Calculated properties

PBEsol gives rhombohedral WTi2Si2C5 (space group R3m) (at 2.5 GPa) a density of states within about 0.2 eV of the Fermi energy of 0.331 states/eV per atom.

r²SCAN gives BaSr2Sc4O9 (space group R-3m) a volume per atom of 14 Å³ per atom.

PBEsol gives monoclinic Y2WMoSi2C (space group Cm) (+2% uniaxial strain along [001], other dimensions held) a density of states within about 0.2 eV of the Fermi energy of 0.270 states/eV per atom, a strain energy of 4.720 meV atom⁻¹ and a tension-positive uniaxial stress of 4.377 GPa.

r²SCAN predicts that Ir3Si (space group I4/mcm) (-3% biaxial strain in the (110) plane) has a volume per atom of 13 Å³ per atom.

MGGAC predicts that trigonal RhC6N6H3 (space group P-31m) has a hole effective mass mh* harmonically averaged over directions of 2.963 mₑ.

PBEsol gives Cs2ScI5 (space group P4/mmm) a bulk modulus of 10 GPa.

r²SCAN gives monoclinic Co2Pt3Ni3 (space group Cm) a ⟨d⟩ from the Co site to its 12 NNs of 2.563 angstrom.

In the lab, GeO2 (P42/mnm) shows a volume of 9.21 Å³/atom (diffraction). r²SCAN predicts that fluorite-type GeO2 has a volume per atom of 9 Å³ per atom.

PET-OMat-S (machine-learned potential) predicts that MoAu5 (space group Cmmm) (remark: not the ground state) has a volume per atom of 18 Å³ per atom.

Experiment gives C10H4F2O2S (Pnma) a = 19.837 Å (single crystal, 120 K, single-crystal X-ray diffraction, on the paper's own axes). HSE06+D3 gives orthorhombic C10H4F2O2S (space group Pnma) an a-axis length of 19.93 angstrom, a b-axis length of 11.51 angstrom, a lattice constant c of 3.791 angstrom, a density of 1.727 g/cm³ and an average nearest-neighbor distance of 1.258 angstrom.

mBJ gives monoclinic Ca3MgMo4O16 (space group C2) a calculated electronic band gap of 3.4 eV.

AM05 predicts that trigonal Cr2NbWN4 (space group P3m1) (+1.6% biaxial strain in the (0001) plane) has a calculated electronic band gap of 0.0 eV.

vdW-DF gives monoclinic WCoRu3 (space group Cm) (+0.5% uniaxial strain along [001]) a density of states within about 0.2 eV of the Fermi energy of 1.011 states/eV per atom.

N12 gives tetragonal ordered LaIr2Ge0.5Si1.5 (space group P-4m2) (-1.2% biaxial strain in the (001) plane) (remark: doubtful) a density of states within about 0.2 eV of the Fermi energy of 0.600 states/eV per atom.

r²SCAN predicts that ScZrBi (space group I4/mmm) (-3% biaxial strain in the (110) plane) has a density of states within about 0.2 eV of the Fermi energy of 0.997 states/eV per atom, a strain energy of 24.84 meV atom⁻¹ and a half-trace of the in-plane stress tensor (compression negative) of -5.798 GPa.

r²SCAN predicts that cubic ordered Mo0.375W0.625 (space group Im-3m) has a density of 15.85 g/cm³, an average nearest-neighbor distance of 2.739 angstrom, an a-axis length of 6.325 angstrom and a ⟨d⟩ from the Mo site to its 8 NNs of 2.739 angstrom.